Calculated properties

- SnSi<sub>6</sub>C<sub>7</sub> (space group #160): GFN1-xTB (tight binding) B<sub>0</sub> 201 GPa
- HfTi<sub>4</sub>N<sub>5</sub> (space group #87), neutral V<sub>Ti</sub>, relative to the pure elements, supercell of 30 atoms: MACE-MPA-0 (machine-learned potential) formation energy 2.99 eV
- InGaO<sub>3</sub> (space group #148), (0001)-oriented surface, t<sub>film</sub> = 18.8 Å: PBE ionization potential 6.17 eV
- CsRbNaScF<sub>6</sub> (space group #216): revPBE ΔE<sub>f</sub> -3.20 eV atom⁻¹
- C15 ZrMo<sub>2</sub> (space group #227), Ni<sub>Mo</sub>, 1 of 16 replaced: PBE density of electronic states g(E) within roughly 0.4 eV on either side of the Fermi level 0.762 states/eV per atom
- InGaS2 (space group P3m1): PBE+D3(BJ) directional harmonic mean hole mass ⟨1/m<sub>h</sub>*⟩⁻¹ 0.299 mₑ
- sulphur (space group #65), (001)-oriented surface, t<sub>film</sub> = 15.5 Å: PBE+D3(BJ) γ<sub>surf</sub> 0.34 J m-2
- FeB-type titanium monosilicide, (010)-oriented surface, t<sub>film</sub> = 7.2 Å: MACE-MPA-0 (machine-learned potential) γ<sub>surf</sub> 1.94 J m-2
- Ti<sub>5</sub>CN<sub>4</sub> (space group #12), neutral V<sub>N</sub> (site 1 of 2), 30-atom host supercell: PBEsol density of electronic states g(E) within roughly 0.4 eV on either side of the Fermi level 0.360 states/eV per atom
- Na2PtH6 (space group Fm-3m), (110) surface, 10.2 Å film: r2SCAN EA 2.41 eV
- TiCoSi<sub>4</sub> (space group #38), (010)-oriented surface, t<sub>film</sub> = 5.2 Å: PBEsol theoretical bandgap energy 0.00 eV
- beta-zirconium nitride chloride, two-dimensional crystal, 2-layer slab: PBEsol EA 4.82 eV
- CuBiOTe (space group #129), neutral V<sub>Te</sub>, relative to the pure elements, supercell of 32 atoms: PW91 (remark: doubtful: it includes the strain energy of another functional's geometry) formation energy 1.66 eV
- zinc-blende SiGe, neutral V<sub>Ge</sub>, 32-atom supercell, Ge-rich conditions: PBEsol formation energy 3.64 eV
- InGa<sub>5</sub>P<sub>3</sub>As<sub>3</sub> (space group #157), (10-10)-oriented surface, t<sub>film</sub> = 6.0 Å: PW91 EA 4.53 eV
- iron palladium (space group #166): EAM (force field) volume per atom 13.3 Å^3/atom
- ReTiMo<sub>2</sub>Te<sub>8</sub> (space group #25), neutral V<sub>Te</sub> (next to 2 Mo and 1 Re), 24-atom host supercell: rVV10 average outward displacement of the defect's nearest neighbors 0.036 angstrom, displacement d<sub>max</sub> of the most displaced host atom 0.150 angstrom
- In<sub>4</sub>AlP<sub>4</sub>Sb (space group #8), (010)-oriented surface, t<sub>film</sub> = 8.4 Å: PBE average nearest-neighbor distance 2.513 angstrom, vertical distance between the film's topmost and bottommost nuclei 7.480 angstrom, closest atom–atom distance 2.333 angstrom
- Ni2GeSi (space group Pmn21), (100) surface, 6.7 Å film: PBEsol E<sub>vac</sub> − E<sub>F</sub> 4.74 eV
- Nb<sub>2</sub>CP MAX phase, neutral V<sub>Nb</sub>, 32-atom host supercell: r2SCAN density of electronic states g(E) within roughly 0.4 eV on either side of the Fermi level 0.266 states/eV per atom
- GeSi<sub>5</sub> (space group #2): PBE cell length a 3.906 angstrom, b-axis lattice constant 6.766 angstrom, c 10.31 angstrom
- RbInS<sub>2</sub> (space group #122), (110)-oriented surface, t<sub>film</sub> = 10.4 Å: MACE-MPA-0 (machine-learned potential) γ<sub>surf</sub> 0.30 J m-2
- CoPtPdNi (space group P4mm), (110) surface, 3.8 Å film: PBE theoretical bandgap energy 0.00 eV
- BaNi<sub>2</sub>As<sub>2</sub> (space group #12), (010)-oriented surface, t<sub>film</sub> = 8.4 Å: PBEsol (remark: doubtful: it includes the strain energy of another functional's geometry) γ<sub>surf</sub> 0.77 J m-2
- Ti<sub>2</sub>MoWSi<sub>8</sub> (space group #21): PBE ΔE<sub>f</sub> -0.46 eV atom⁻¹
- GaVC2 (space group P63mc, hexagonal), (10-10) facet, 11.4 Å thick layer: optB88-vdW (remark: doubtful: it includes the strain energy of another functional's geometry) γ<sub>surf</sub> 1.87 J m-2
- TiWCP (space group #160), As<sub>P</sub>, 1 of 7 replaced: PBEsol cell length a 3.138 angstrom, c 17.66 angstrom, average distance from the dopant site to its 6 nearest neighbors 2.613 angstrom, atomic volume change ΔΩ/Ω<sub>0</sub> 0.813 %
- CsRbBa<sub>2</sub>I<sub>6</sub> (space group #31): PBEsol ΔE<sub>f</sub> -1.90 eV atom⁻¹
- rutile titania, (100)-oriented surface, t<sub>film</sub> = 13.9 Å: WC ionization potential 7.46 eV [measured: TiO2 (P42/mnm): ionisation energy = 7.36 eV (single crystal, (001) face, photoelectron spectroscopy)]
- L12 PdAu<sub>3</sub>, neutral Au<sub>Pd</sub>, 32-atom host supercell: PBE average outward displacement of the defect's nearest neighbors 0.021 angstrom, displacement d<sub>max</sub> of the most displaced host atom 0.021 angstrom
- HZO (space group #115), N<sub>O</sub> (next to 2 Hf), 6.25% N-doped, under -1% (001) epitaxial strain: SCAN net spin magnetic moment per cell 1 μ_B, max. atomic spin moment m<sub>s</sub> 0.485 μ_B
- rock-salt TiC (space group Fm-3m), (001) surface, 12.9 Å film: PBEsol density of electronic states g(E) within roughly 0.2 eV on either side of the Fermi level 0.132 states/eV per atom